First-principles data

Compound	Space group	Case	experiment	Theory	Remark	Result
Mg2CdZnO4	P4mm, no. 99	-	-	DFT-PBE	-	lattice constant a 3.129 Å; lattice constant c 9.013 Å; density 5.463 g/cm³; mean distance to the nearest neighbour 2.106 Å; shortest distance between two atoms 2.031 Å
KMo3Te3	P6_3/m, no. 176	tungsten-for-molybdenum substitution, with 16.7% tungsten	-	DFT-PBEsol	-	lattice constant a 9.579 Å; lattice constant c 4.564 Å; mean distance from the doped site to its 10 nearest neighbours 2.757 Å; change in volume per atom 0.204 %
CoNiAl2	P4/mmm, no. 123	gallium-for-cobalt substitution, 1 out of 8	-	DFT-PBEsol	-	lattice constant a 2.868 Å; lattice constant c 5.707 Å; mean distance from the doped site to its 8 nearest neighbours 2.557 Å; change in volume per atom 2.019 %
Pt2SSe3	P3m1, no. 156	iodine-for-selenium substitution (site 3 of 3), with 16.7% iodine	-	PBE+D3(BJ)	-	lattice constant a 3.746 Å; lattice constant c 9.918 Å; mean distance from the doped site to its 3 nearest neighbours 2.781 Å; change in volume per atom 5.477 %
NiPS3	C2/m, no. 12	-	a = 5.815, b = 10.087, c = 6.627 Å (monoclinic layered, powder XRD, on the paper's own axes)	PBE+D3(BJ)	not the ground state	lattice constant a 5.770 Å; lattice constant b 9.985 Å; lattice constant c 6.462 Å; density 3.476 g/cm³; mean distance to the nearest neighbour 2.125 Å; β of the conventional cell 107.5 °
InCu3O2	R-3m, no. 166	-	-	DFT-PBE	-	lattice constant a 5.937 Å; lattice constant c 9.816 Å; density 5.610 g/cm³; mean distance to the nearest neighbour 1.974 Å; shortest distance between two atoms 1.858 Å
Si3C	R-3m	P substituting for Si (next to 3 C), 4.17% P	-	DFT (r2SCAN)	-	lattice constant a 3.442 Å; lattice constant c 34.74 Å; mean distance from the doped site to its 3 nearest neighbours 2.132 Å; change in volume per atom 0.267 %
HfZrO4	C2/m, no. 12	-	-	DFT-PBE	-	lattice constant a 11.44 Å; lattice constant b 4.025 Å; lattice constant c 8.050 Å; density 6.391 g/cm³; mean distance to the nearest neighbour 2.077 Å; β of the conventional cell 110.6 °
Pt3TeSe5	P3m1, no. 156	phosphorus-for-selenium substitution (site 3 of 5), with 20% phosphorus	-	r2SCAN+D3(BJ)	-	lattice constant a 3.745 Å; mean distance from the doped site to its 3 nearest neighbours 2.418 Å; change in volume per atom -3.298 %
B3P2As	Imm2	Sn substituting for As, 1 in 5	-	DFT (r2SCAN)	-	lattice constant a 3.271 Å; lattice constant b 9.841 Å; lattice constant c 4.662 Å; mean distance from the doped site to its 4 nearest neighbours 2.210 Å; change in volume per atom 1.784 %
KIn2Ga2	I4/mmm, no. 139	aluminum-for-gallium substitution, with 10% aluminum	-	DFT-PBEsol	-	lattice constant a 4.616 Å; lattice constant c 11.65 Å; mean distance from the doped site to its 5 nearest neighbours 2.784 Å; change in volume per atom 0.497 %
CuAu-I-type Ga2SbAs	-	-	-	DFT-PBEsol	-	lattice constant a 4.164 Å; lattice constant c 5.900 Å
trigonal Cs3Sb2Br9	P-3m1, no. 164	lead-for-antimony substitution, 1 out of 4	-	DFT-PBE	-	lattice constant a 8.163 Å; lattice constant c 9.957 Å; mean distance from the doped site to its 6 nearest neighbours 2.966 Å; change in volume per atom 0.328 %
GeC3O8	C2, no. 5	-	-	DFT-PBEsol	-	lattice constant a 5.912 Å; lattice constant b 5.901 Å; lattice constant c 6.103 Å; β of the conventional cell 90.24 °
WGeSi	Cm	-	-	DFT-PBE	-	lattice constant a 12.74 Å; lattice constant b 3.285 Å; lattice constant c 8.066 Å; β of the conventional cell 129.2 °
Co2Al3	C2/m, no. 12	-	-	DFT-PBEsol	-	lattice constant a 8.588 Å; lattice constant b 2.737 Å; lattice constant c 6.474 Å; density 5.033 g/cm³; mean distance to the nearest neighbour 2.382 Å; β of the conventional cell 120.4 °
Zr2S3Te	P3m1, no. 156	-	-	PBE+D3(BJ)	-	lattice constant a 3.683 Å; lattice constant c 12.11 Å
GeSi3C3Sn	P3m1, no. 156	-	-	DFT (LDA)	-	lattice constant a 3.336 Å; lattice constant c 11.28 Å
CdHg4Te5	Cm, no. 8	sulfur-for-tellurium substitution (site 4 of 5), 1 out of 15	-	DFT-PBEsol	-	lattice constant a 7.922 Å; lattice constant b 4.577 Å; lattice constant c 18.87 Å; mean distance from the doped site to its 4 nearest neighbours 2.598 Å; change in volume per atom -1.954 %
SrPt2	Fd-3m	Y substituting for Sr, 1 in 8	-	DFT (r2SCAN)	-	lattice constant a 7.807 Å; mean distance from the doped site to its 16 nearest neighbours 3.235 Å; change in volume per atom -0.760 %
Cd2SeTe	P3m1, no. 156	-	-	DFT-PBE	-	lattice constant a 4.530 Å; lattice constant c 7.413 Å; density 5.436 g/cm³; mean distance to the nearest neighbour 2.731 Å; shortest distance between two atoms 2.684 Å
TaWS4	P-6m2, no. 187	phosphorus-for-sulfur substitution (next to 3 Ta), 25% P doping, +1% biaxial strain in the (0001) plane	-	PBE+D3(BJ)	-	lattice constant a 3.260 Å; lattice constant c 11.97 Å; mean distance from the doped site to its 3 nearest neighbours 2.458 Å; change in volume per atom -0.257 %
CuSnO2	P4mm, no. 99	gold-for-copper substitution, 1 out of 8	-	PBE+D3(BJ)	-	lattice constant a 3.886 Å; lattice constant c 4.093 Å; mean distance from the doped site to its 4 nearest neighbours 2.059 Å; change in volume per atom 2.691 %
TaNb2V3N6	P-6m2, no. 187	-	-	DFT-PBE	-	lattice constant a 2.867 Å; lattice constant c 16.62 Å
Zr2AlC MAX phase	-	-	a = 3.323, c = 14.57 Å (powder XRD)	DFT (r2SCAN)	-	lattice constant a 3.319 Å; lattice constant c 14.58 Å
Hf2ZrTiN4	Cmmm, no. 65	-	-	DFT-PBEsol	-	lattice constant a 6.280 Å; lattice constant b 8.884 Å; lattice constant c 3.147 Å
TaC	I4/mmm, no. 139	boron-for-carbon substitution, biaxial ε_∥ = -2% on (001), doping level 1/16	-	DFT-PBE	-	lattice constant a 3.103 Å; lattice constant c 4.520 Å; mean distance from the doped site to its 6 nearest neighbours 2.222 Å; change in volume per atom 0.346 %
Zr3S2Se4	P-3m1	-	-	r2SCAN+D3(BJ)	-	lattice constant a 3.751 Å; lattice constant c 18.18 Å
Ta3VO10	Pm, no. 6	-	-	DFT-PBE	-	lattice constant a 3.928 Å; lattice constant b 3.817 Å; lattice constant c 12.82 Å; β of the conventional cell 90.09 °
C11b CuZr2	-	zinc-for-copper substitution, 1 out of 9	-	DFT-PBEsol	-	lattice constant a 3.199 Å; lattice constant c 11.04 Å; mean distance from the doped site to its 12 nearest neighbours 2.960 Å; change in volume per atom 0.569 %
BiSbSeTe2	Cm	-	-	PBE+D3(BJ)	-	lattice constant a 7.357 Å; lattice constant b 4.246 Å; lattice constant c 19.79 Å
YPtGa3	I-4m2, no. 119	aluminum-for-gallium substitution (5-fold site), 1 out of 15	-	DFT-PBEsol	-	lattice constant a 4.065 Å; lattice constant c 10.79 Å; mean distance from the doped site to its 5 nearest neighbours 2.484 Å; change in volume per atom 0.266 %